First-principles data

alpha-quartz SiO2 (0001) surface (P3_221, trigonal), 9.1 Å film; HSE06@PBE; CBM depth below vacuum: 4.11 eV [measured: SiO2 (amorphous): electron affinity 0.9 eV (300 K, approximate)]
In4GaP3Sb2 (11-20) surface (R3m, rhombohedral), 6.4 Å film; TPSS; CBM depth below vacuum: 4.52 eV
rock-salt NaCl (Fm-3m), (110) surface, 11.9 Å film; PBE+D3; CBM depth below vacuum: 1.94 eV [measured: NaCl (rock salt, Fm-3m): electron affinity 0.5 eV (single crystal, from lowering of Na work function at Na colloids in NaCl, photoconductivity versus photoemission threshold)]
TlCl (001) surface (Fm-3m, cubic), 6.5 Å film; GGA-PBEsol; CBM depth below vacuum: 2.41 eV
In4AlP3Sb2 (11-20) surface (R3m, rhombohedral), 8.6 Å film; PBE0; CBM depth below vacuum: 3.41 eV
SnSe2 (I-42d), (110) surface, 10.2 Å film; r2SCAN+rVV10; CBM depth below vacuum: 4.76 eV [measured: SnSe2 (P-3m1): electron affinity 5.18 eV (n-type)]
zinc-blende InP (F-43m), (110) surface, 12.6 Å film; PBE+D3(BJ); CBM depth below vacuum: 4.23 eV [measured: electron affinity 4.38 eV (single crystal, (110) face, photoelectric threshold minus gap)]
InSb, (110)-cut slab, about 9 Å thick, with As for the outermost Sb; GGA-PBE; CBM depth below vacuum: 3.98 eV
hexagonal GeO2 (0001) surface, 11.4 Å film; RPBE; CBM depth below vacuum: 4.33 eV
Zn2SSe (11-20) surface (R3m, rhombohedral), 5.9 Å film; GGA-PBE; CBM depth below vacuum: 3.72 eV
WMo2S6 (Cm, monoclinic), two-dimensional (2D) nanosheet, 2 layers; r2SCAN+D3(BJ) (remark: doubtful); CBM depth below vacuum: 4.36 eV
InAlO3 (100) surface (C2/m, monoclinic), 12.6 Å film; GGA-PBE; CBM depth below vacuum: 4.12 eV
Li2CaSiO4 (I-42m), (100) surface, 10.1 Å film; DFT-LDA (remark: doubtful: the cell may not be fully relaxed); CBM depth below vacuum: 3.23 eV
BiSbBr6 (C2, monoclinic), two-dimensional (2D) nanosheet, 2 layers; revPBE+D3(BJ); CBM depth below vacuum: 4.08 eV
zincite (ZnO), (10-10) surface plane, 14.2 Å film; GGA-PBE; CBM depth below vacuum: 4.98 eV [measured: electron affinity 4.6 eV (single crystal, (10-10) face, sputtered and annealed, extrapolated to time zero after annealing, ARUPS)]
β-Ga2O3 (100) surface (C2/m, monoclinic), 17.9 Å film; revPBE+D3(BJ); CBM depth below vacuum: 4.67 eV [measured: electron affinity 4 eV (single crystal, (100) face, photoemission spectroscopy)]
orthorhombic BaCl2 (001) surface, 4.7 Å film; LAK; CBM depth below vacuum: 1.93 eV
AgBiS2 (11-20) surface (R-3m, rhombohedral), 4.0 Å film; GGA-PBE; CBM depth below vacuum: 3.36 eV
wurtzite BP (10-10) surface, 11.0 Å film; GGA-PBEsol; CBM depth below vacuum: 4.55 eV
orthorhombic AgInS2 (010) surface, 4.1 Å film; WC; CBM depth below vacuum: 4.05 eV
PbSnO2 (Pmm2, orthorhombic), two-dimensional (2D) nanosheet, 1 layer; rVV10 (remark: doubtful); CBM depth below vacuum: 2.75 eV
InGaSSe (Cm), sheet, 2 layers; HSE06@PBE (remark: doubtful); CBM depth below vacuum: 3.96 eV
Ga5PAs4 (11-20) surface (R3m, rhombohedral), 4.0 Å film; GGA-PBEsol; CBM depth below vacuum: 3.73 eV
AlF3, two-dimensional (2D) nanosheet; GGA-PBE; CBM depth below vacuum: 2.24 eV